Simulation summary

Within SevenNet-l3i5 (machine-learned potential), zircon-type hafnium silicate (+1.5% uniaxial strain parallel to [001]) (remark: without LO-TO splitting) is found to have a highest Γ-point phonon frequency of 953 cm-1. Experiment gives unstrained HfSiO4 (I41/amd) a highest zone-centre phonon of 1022 cm⁻¹ (powder, Raman spectroscopy).
Within PBEsol, AlInAu2S2Se2 (C2) (remark: without LO-TO splitting) is found to have a highest Γ-point phonon frequency of 452 cm-1.
SnLa2MgO6 (R-3) (ε = +2.4% along [0001], all other strain components zero) was studied in PET-OMAD-S+D3(BJ) (machine-learned potential) (remark: without LO-TO splitting), where its highest Γ-point phonon frequency equals 623 cm-1. Experiment gives unstrained SnLa2MgO6 (P21/c) a highest zone-centre phonon of 668.6 cm⁻¹ (powder, Raman).
Within HSE06, Ba4AsI5 (C2/m) (in the Pb4AsI5 lattice) (remark: without LO-TO splitting) is found to have a highest Γ-point phonon frequency of 162 cm-1.
Sc2TeS (P6_3/mmc) was studied in PBEsol (remark: without LO-TO splitting), where its highest Γ-point phonon frequency equals 356 cm-1.
Within r2SCAN, ZnCaLiF6 (P312) (remark: without LO-TO splitting) is found to have a highest Γ-point phonon frequency of 468 cm-1.
Within r2SCAN, CdAu2I4 (P-42m) (in the Ag2CdI4 lattice) (remark: without LO-TO splitting) is found to have a highest Γ-point phonon frequency of 136 cm-1.
Within PBEsol, Al3InN3P (Amm2) (in the GaAl3N3P lattice) (remark: without LO-TO splitting) is found to have a highest Γ-point phonon frequency of 624 cm-1.
Within PBEsol, Ga4InSb5 (R3m) (biaxial ε_∥ = +2.4%, (0001) plane) (remark: without LO-TO splitting) is found to have a highest Γ-point phonon frequency of 207 cm-1.
Within PBEsol, dolomite MgCaC2O6 (+1% uniaxial strain parallel to [0001]) (remark: without LO-TO splitting) is found to have a highest Γ-point phonon frequency of 1440 cm-1. Measurements on unstrained MgCaC2O6 (R-3) find a highest zone-centre phonon of 1441 cm⁻¹ (295 K, Raman).
Within PBEsol, MgCaBaTe3 (Cmcm) (biaxial ε_∥ = +1.5%, (100) plane) (remark: without LO-TO splitting) is found to have a highest Γ-point phonon frequency of 275 cm-1.
Within r²SCAN+D3(BJ), MoWS3Se (P3m1) (+2.4% uniaxial strain parallel to [0001]) (remark: without LO-TO splitting) is found to have a highest Γ-point phonon frequency of 467 cm-1.
hexagonal diamond Si (P63/mmc) (+1.5% biaxial strain in the (0001) plane, other dimensions held) was studied in LDA (remark: without LO-TO splitting), where its highest Γ-point phonon frequency equals 497 cm-1. When unstrained Si (4-layer polytype, P63/mmc) is measured, the highest zone-centre phonon is 516 cm⁻¹ (powder, Raman at room temperature).
Within MACE-MPA-0 (machine-learned potential), InAgCoSe3 (Cm) (remark: not the ground state; without LO-TO splitting) is found to have a highest Γ-point phonon frequency of 215 cm-1.
W2Co3Al (Cmmm) (-3.6% biaxial strain in the (001) plane) was studied in PBEsol (remark: without LO-TO splitting), where its highest Γ-point phonon frequency equals 453 cm-1.
Ga2Mg3O6 (R3m) (biaxial ε_∥ = -0.8%, (0001) plane) was studied in PBEsol (remark: without LO-TO splitting), where its highest Γ-point phonon frequency equals 684 cm-1.
SnBrI3 (P21) (at 3 GPa) was studied in rVV10 (remark: without LO-TO splitting), where its highest Γ-point phonon frequency equals 243 cm-1.
In4N2PAs (I-4) (+3% biaxial strain in (001), no Poisson relaxation) was studied in PBEsol (remark: without LO-TO splitting), where its highest Γ-point phonon frequency equals 453 cm-1.
InSr3O (Pm-3m) was studied in AM05 (remark: without LO-TO splitting), where its highest Γ-point phonon frequency equals 216 cm-1.
CrB-type vanadium monoboride was studied in AM05 (remark: without LO-TO splitting), where its highest Γ-point phonon frequency equals 813 cm-1.
PtLi2K2O4 (C2/m) (+1% uniaxial strain parallel to [001]) was studied in HSE06 (remark: without LO-TO splitting), where its highest Γ-point phonon frequency equals 709 cm-1.
Within r2SCAN, InLaSi2 (P-3m1) (remark: without LO-TO splitting) is found to have a highest Γ-point phonon frequency of 308 cm-1.
Within r²SCAN+D3(BJ), Au3PO4 (P-3m1) (remark: without LO-TO splitting) is found to have a highest Γ-point phonon frequency of 951 cm-1.
SnTaMoSe6 (P3m1) was studied in r²SCAN+rVV10 (remark: without LO-TO splitting), where its highest Γ-point phonon frequency equals 287 cm-1.